Calculated properties

According to DFT (LDA), triphylite (lithium iron phosphate) has a volume of 9.7 Å³ per atom. Measurements on it find a volume of 10.41 Å³/atom (diffraction).

At the AM05 level, AlB2-type chromium diboride in P6/mmm, No. 191 shows a volume of 7.3 Å³ per atom. In the lab, CrB2 (P6/mmm) shows a volume of 7.82 Å³/atom (diffraction).

At the revPBE+D3 level, Ba4B11O20F in Cmc21 shows a volume of 12.3 Å³ per atom. In the lab, it shows a volume of 12.04 Å³/atom (296 K, diffraction).

According to DFT (PBEsol), cubic NH4Cl (ammonium chloride) in P-43m, No. 215 has a volume of 9.0 Å³ per atom.

According to LAK, Zn3As2 in P42/nmc has a volume of 21.4 Å³ per atom. As measured, it has a volume of 20.33 Å³/atom (diffraction).

According to revTPSS, orthorhombic Ag2WO4 (silver tungstate) in Pnn2, No. 34 has a volume of 13.5 Å³ per atom.

At the LAK level, scheelite YLF shows a volume of 12.0 Å³ per atom. As measured, LiYF4 (I41/a) has a volume of 11.93 Å³/atom (diffraction).

According to r2SCANh, ThSi2-type uranium disilicide has a volume of 19.0 Å³ per atom. When it is measured, the volume is 18.14 Å³/atom (diffraction).

According to B3LYP, rhombohedral sulfur (remark: it relaxed far from the starting structure) has a volume of 110.7 Å³ per atom. Experimentally, it has a volume of 23.56 Å³/atom (183 K, diffraction).

At the PBE0 level, palmierite-type strontium phosphate shows a volume of 12.8 Å³ per atom. Measurements on it find a volume of 12.69 Å³/atom (diffraction).

At the optB86b-vdW level, chromium aluminum carbide MAX phase in P6_3/mmc, No. 194 shows a volume of 11.0 Å³ per atom.

According to DFT (PBE), monoclinic Li2In2SiS6 in Cc, No. 9 has a volume of 22.9 Å³ per atom. In experiments on it, the volume is 21.87 Å³/atom (296 K, diffraction).